DFT results

crystal	space group	case	theory	remark	result	lab value
cubic BP	-	-	DFT (PBEsol)	-	a-axis length 4.521 Å; crystallographic density D_x 3.004 g/cm^3; mean nearest-neighbour (NN) spacing 1.957 Å; d_min(P–first shell) 1.957 Å; maximum first-shell bond length around phosphorus 1.957 Å	a = 4.538 Å (sphalerite, 298 K, low-temperature form), density = 2.97 g/cm³ (cubic, theoretical density)
triclinic BaPb₂As₂O₈	P1	+1% equibiaxial strain in (010)	DFT (PBEsol)	-	m_e* 0.48 m₀	-
monoclinic Ga₂Al₂SnO₈	C2/m	-	r2SCAN meta-GGA	-	m_e* 0.34 m₀	-
anatase-type SnO₂	I4₁/amd	-4.5% equibiaxial strain in (100), other strain components zero	r2SCAN meta-GGA	-	m_e* 0.28 m₀	unstrained SnO2 (P42/mnm): electron mass = 0.3 m_e (density-of-states)
tetragonal ordered AlP₀.₅As₀.₅	P4̄m2	+3% [001]/[110] shear strain	PBE+D3	-	strain energy 3.446 meV per atom; shear stress σ_s 1.684 GPa	-
tetragonal ordered Sn₀.₁Si₀.₄Ge₀.₅	I4̄	uniaxial strain ∥ [100]: -1%	r2SCAN meta-GGA	-	c 5.672 Å; crystallographic density D_x 4.399 g/cm^3; mean nearest-neighbour (NN) spacing 2.418 Å; d_min(Sn–first shell) 2.611 Å; maximum first-shell bond length around tin 2.615 Å; ⟨ε_⊥⟩ 0.247 %	-
trigonal ordered Si₀.₀₆₂₅Ge₀.₉₃₇₅	P3m1	-1% equibiaxial strain in (0001)	DFT (PBEsol)	-	a-axis length 3.964 Å; c 26.32 Å; crystallographic density D_x 5.182 g/cm^3; mean nearest-neighbour (NN) spacing 2.435 Å; d_min(Si–first shell) 2.419 Å; maximum first-shell bond length around silicon 2.422 Å	-
rhombohedral ZrTaCN	R3m	-	r2SCAN+rVV10	-	near-Fermi-level density of states (DOS, window half-width ≈ 0.2 eV) 0.289 states/eV per atom; Fermi-surface average of v_F 7.686 10⁵ m/s	-
trigonal ordered Hg₀.₂₅Mg₀.₇₅S₀.₇₅Se₀.₂₅	P3m1	at the lattice parameters of HgCd₃S₃Se	DFT (PBE)	-	m_e* 0.13 m₀	-
orthorhombic NbNiGe₂Si₂	F222	-	MACE-MPA-0 (machine-learned potential)	-	cell volume per atom 14.6 Å3/atom	-
Cd2ZnCl6	C2/m	+1.6% biaxial strain in the (010) plane, other dimensions held	DFT-LDA	-	m_e* 0.33 m₀	-
α-BiB₃O₆	C2	-	DFT (PBE)	doubtful: it relaxed to a cell whose proportions differ from the given one's by over 8%	cell volume per atom 12.4 Å3/atom	volume = 11.13 Å³/atom (diffraction)
α-quartz SiO₂	-	-3.6% strain along [0001], no Poisson relaxation	HSE06@PBE	-	calculated band gap 7.60 eV	unstrained SiO2 (quartz, P3121): band gap = 9.0 eV (approximate)
cubic ordered Sr₀.₅Ca₀.₅Hf₀.₅Zr₀.₅O₃	F4̄3m	6 GPa	r2SCAN+rVV10	-	m_e* 0.50 m₀	-
orthorhombic SnWO₅	Pmc2₁	uniaxial strain ∥ [001]: +2%	r2SCAN meta-GGA	-	maximum first-shell bond length around oxygen 1.975 Å; ⟨ε_⊥⟩ -0.199 %	-
10H-ZnS	P63mc	+1.6% biaxial strain in the (0001) plane	HSE06@PBE	-	calculated E_g (direct) 3.128 eV	unstrained ZnS (sphalerite, F-43m): band gap = 3.54 eV (298 K)
Mo3Co3Ge2Si	P-6	-	MACE-MPA-0 (machine-learned potential)	-	lowest optical phonon frequency at Γ (imaginary shown as negative) 73.06 cm^-1	-
cubic Ba₂FeWO₆	Fm3̄m	+2% equibiaxial strain in (001)	DFT (PBEsol)	-	calculated band gap 0.00 eV	-
cubic ordered CsTa₀.₅Nb₀.₅O₃	Fm3̄m	-	DFT (PBEsol)	-	ΔE_f -2.46 eV/atom	-
MgZn3O4	P3m1	+1.6% biaxial strain in the (0001) plane	WC	-	m_e* 0.19 m₀	-
rhombohedral CuBiNCl	R3m	-	LDA (VWN)	doubtful: the gap is so narrow that the bands may be inverted	m_e* 0.29 m₀	-
trigonal TiNbAlC	P3̄m1	uniaxial strain ∥ [11̄00]: +2.4%	rSCAN	doubtful: the k-mesh, or the interpolation on it, may be too coarse	near-Fermi-level density of states (DOS, window half-width ≈ 0.2 eV) 0.284 states/eV per atom	-
tetragonal Cs₂CdPbBr₆	P4/mmm	-1.5% equibiaxial strain in (100)	PET-MAD-S 1.6 (machine-learned potential)	-	cell volume per atom 37.1 Å3/atom	-
monoclinic Ta₂TiNbV₂C₄	Pm	-	MACE-MPA-0 (machine-learned potential)	-	cell volume per atom 11.9 Å3/atom	-